{"compound": "tetragonal Rb₂NbSeBrCl₄", "space_group": "I4mm", "method": "PET-MAD-S 1.6 (machine-learned potential)", "cell volume per atom [Å^3/atom]": 29.9}
{"compound": "orthorhombic Ti-Mo compound TiMo₃", "space_group": "Immm", "method": "LAK", "cell volume per atom [Å^3/atom]": 16.4}
{"compound": "Mo2Si3C5", "space_group": "R3m", "system": "-1% uniaxial strain along [0001]", "method": "vdW-DF3-opt1", "cell volume per atom [Å^3/atom]": 11.3}
{"compound": "CuAu-ordered InGaP2", "space_group": "P-4m2", "system": "+1% uniaxial strain along [001]", "method": "MACE-MPA-0 (machine-learned potential)", "cell volume per atom [Å^3/atom]": 23.8}
{"compound": "Cu2HgIn2Se5", "space_group": "Cm", "method": "MACE-MPA-0+D3(BJ) (machine-learned potential)", "cell volume per atom [Å^3/atom]": 25.4}
{"compound": "orthorhombic strontium calcium fluoride (Sr₂CaF₆)", "space_group": "Immm", "method": "SevenNet-0 (machine-learned potential)", "cell volume per atom [Å^3/atom]": 15.9}
{"compound": "Nb4Mo3Pt", "space_group": "Pmmm", "method": "r2SCAN+D3(BJ)-ATM", "cell volume per atom [Å^3/atom]": 16.6}
{"compound": "zinc-blende ZnS", "space_group": "F4̄3m", "system": "uniaxially strained by -1% along [001]", "method": "PBEsol+D3(BJ)", "cell volume per atom [Å^3/atom]": 18.7, "experiment": "unstrained ZnS (F-43m): volume 20.51 Å³/atom (diffraction)"}
{"compound": "ScSnTe", "space_group": "P4/nmm", "method": "TM", "cell volume per atom [Å^3/atom]": 24.4}
{"compound": "monoclinic indium gallium phosphide (InGa₃P₄)", "space_group": "Pm", "method": "DFT (PBEsol)", "cell volume per atom [Å^3/atom]": 21.3}
{"compound": "rhombohedral copper nickel silicide (CuNiSi₄)", "space_group": "R3̄m", "method": "HISS", "cell volume per atom [Å^3/atom]": 13.7}
{"compound": "monoclinic Lu₄S₄TeSe", "space_group": "C2/m", "method": "HSE06 hybrid DFT", "cell volume per atom [Å^3/atom]": 27.3}
{"compound": "cubic Zr-Cu-Ga compound ZrCu₂Ga", "space_group": "Fm3̄m", "system": "uniaxially strained by -0.75% along [111]", "method": "r2SCAN meta-GGA", "cell volume per atom [Å^3/atom]": 14.7}
{"compound": "monoclinic PS", "space_group": "C2/c", "system": "4 GPa", "method": "vdW-DF-C09", "cell volume per atom [Å^3/atom]": 18.4, "experiment": "PS (C2/c) at ambient pressure: volume 23.57 Å³/atom (diffraction)"}
{"compound": "trigonal rubidium mercury scandium fluoride (RbHgScF₆)", "space_group": "P312", "system": "uniaxially strained by +2.4% along [112̄0]", "method": "vdW-DF-C09", "cell volume per atom [Å^3/atom]": 18.6}
{"compound": "monoclinic Mg₃BiClI₂", "space_group": "Pm", "method": "r2SCAN meta-GGA", "cell volume per atom [Å^3/atom]": 37.2}